Simulation summary

Formula; Symmetry; Theory; Result; experimental value
trigonal Mg4Mo2O9; P-3c1; HSEsol; formation energy -2.43 eV per atom; -
phenacite-type Zn2GeO4; -; HSE06 hybrid DFT; calculated direct gap E_g^dir 4.07 eV; band gap 4.4 eV (powder, diffuse reflectance)
orthorhombic inverse perovskite Sr3SiO(001) surface; -; r²SCAN+rVV10; surface energy 0.79 J/m2; -
Sc4TaRu5; P4/mmm; the Boltzmann equation for a metal (on r²SCAN's electron-phonon coupling, with PBEsol's spin-orbit correction); "electron MFP at room temperature (r²SCAN, incl. SOC correction if any) 15.8 nm; intrinsic (phonon-limited) resistivity ρ_e-ph at room temperature (r²SCAN plus SOC correction, if any) 7.40 uOhm cm; electrical resistivity of a square nanowire 8 nm wide at room temperature (r2SCAN, with any SOC correction) 12.9 uOhm cm; electron Drude lifetime τ_D at room temperature from r2SCAN, with spin–orbit correction if any 20.5 fs; electrical resistivity anisotropy ratio (max/min) 1.38; ρ_ph(300 K) along the most conductive axis 6.72 uOhm cm"; -
cubic MgHfIr2(331) surface; Fm-3m; r2SCAN meta-GGA; E_vac − E_F 4.15 eV; -
cubic Ti6SnSb; Pm-3; DFT (PBEsol); bulk modulus B_0 128 GPa; -
Dy2NiRuO6; P21/c; r²SCAN with the gap of HSE06, with independent particles; "imaginary part of the film's refractive index at 193 nm 0.82; n (film, λ = 193 nm) 2.21; layer thickness d (OD = 3, λ = 193 nm) 127 nm"; -
zircon-type LuVO4; -; HSE06 hybrid DFT; "calculated direct gap E_g^dir 4.59 eV; calculated density 6.26 g/cc; signed distance to the hull of all other phases (positive above) -195 meV/atom"; band gap 3.8 eV (single crystal), density 6.266 g/cm³ (zircon-type, single crystal, 296 K, X-ray density, single-crystal X-ray diffraction)